With PBEsol, we obtain for L21 MnCo₂Sn ((111)-plane biaxial strain: +0.5%) a mean atomic volume of 13 Å^3/atom. As measured, unstrained MnCo2Sn (Fm-3m) has a volume of 13.57 Å³/atom (diffraction).
With TASK, we obtain for Pb3CdS2Se2 [R3m] (-0.75% biaxial strain in the (11-20) plane) a theoretical minimum direct band gap of 1.577 eV.
Calculations on Sc₂CrAuC [Cmmm] (ferromagnetic alignment) with LDA yield an electronic DOS in a window of about ±0.4 eV centered on the Fermi energy of 0.766 states/eV per atom, a degree of spin polarisation around EF of -18.42 % and a maximum local spin moment of 1.236 Bohr magnetons.
Calculations on delta-AuSn [P6₃/mmc] with optB88-vdW yield a formation enthalpy of -0.1 eV/atom. In the lab, it shows a formation enthalpy of -31 kJ/mol (nickel arsenide structure).